Simulation summary

SiC (space group P3m1) / SevenNet-l3i5 (machine-learned potential) (remark: doubtful: it includes the strain energy of another functional's geometry) / energy of formation: 0.51 eV/atom; vs expt.: SiC (F-43m): formation enthalpy = -73.1 kJ/mol (give or take 0.033, at 298 K)
ZnGeN2 (space group P-6m2) / vdW-DF / energy of formation: 0.53 eV/atom
MgCuPI (space group Pmm2) / GGA-PBE / energy of formation: -0.29 eV/atom
NaBaHfBiO6 (space group P4/nmm) / SevenNet-0 (machine-learned potential) / energy of formation: -2.26 eV/atom
In3Ga2AlAs6 (space group C222) / PET-OMAD-S (machine-learned potential) / energy of formation: -0.26 eV/atom
GeSi9 (space group R3m) / LDA / energy of formation: 0.01 eV/atom
ordered Mg0.5Zn0.5S (space group R3m) / MACE-MPA-0 (machine-learned potential) / energy of formation: -1.10 eV/atom
ordered Sn0.5Ge0.5Te (space group P4/mmm) / LDA / energy of formation: -0.17 eV/atom
SnMoTe4 (space group P3m1) / LDA (remark: doubtful: it includes the strain energy of another functional's geometry) / energy of formation: 0.02 eV/atom
ordered Ta0.5Nb0.5C (space group P-3m1) / PET-OMat-S (machine-learned potential) / energy of formation: -0.58 eV/atom
ZrW2N3 (space group I4/mmm) / AM05 (remark: doubtful: it includes the strain energy of another functional's geometry) / energy of formation: -0.50 eV/atom
Mn2AsBr (space group R3m) / LDA / energy of formation: -0.08 eV/atom
Hf3Sn (space group Fm-3m) / GGA-PBE / energy of formation: 0.03 eV/atom
Cu3In3Sn2 (space group P4mm) / LDA (remark: doubtful: it includes the strain energy of another functional's geometry) / energy of formation: 0.13 eV/atom
LaFe2Ge2 (space group I4/mmm) / r²SCAN (remark: doubtful: a missing or small moment may come from starting with too little spin, or none) / energy of formation: -0.28 eV/atom
ordered Ga0.5Al0.5N (space group C2/m) / GGA-PBEsol / energy of formation: -0.89 eV/atom
ordered Sn0.2Si0.3Ge0.5 (space group R3m) / rVV10 (remark: doubtful: it includes the strain energy of another functional's geometry) / energy of formation: 0.12 eV/atom
rock-salt NbC (space group Fm-3m) / GGA-PBEsol / energy of formation: -0.64 eV/atom; vs expt.: formation enthalpy = -140.7 kJ/mol (298 K)
BaAl2NbO6 (space group R32) / RPBE (remark: doubtful: it includes the strain energy of another functional's geometry) / energy of formation: -2.48 eV/atom
TiSi2O6 (space group C222) / GGA-PBE (remark: doubtful: it includes the strain energy of another functional's geometry) / energy of formation: -2.78 eV/atom
Ba2In2O5 (space group Ima2) / r²SCAN (remark: doubtful: it includes the strain energy of another functional's geometry) / energy of formation: -2.35 eV/atom
B5AlN4P2 (space group Cm) / GGA-PBE / energy of formation: -0.50 eV/atom
L10 CoPd / SCAN (remark: doubtful: it includes the strain energy of another functional's geometry) / energy of formation: 0.01 eV/atom
CoPt2Si6 (space group P-3m1) / GGA-PBEsol / energy of formation: -0.54 eV/atom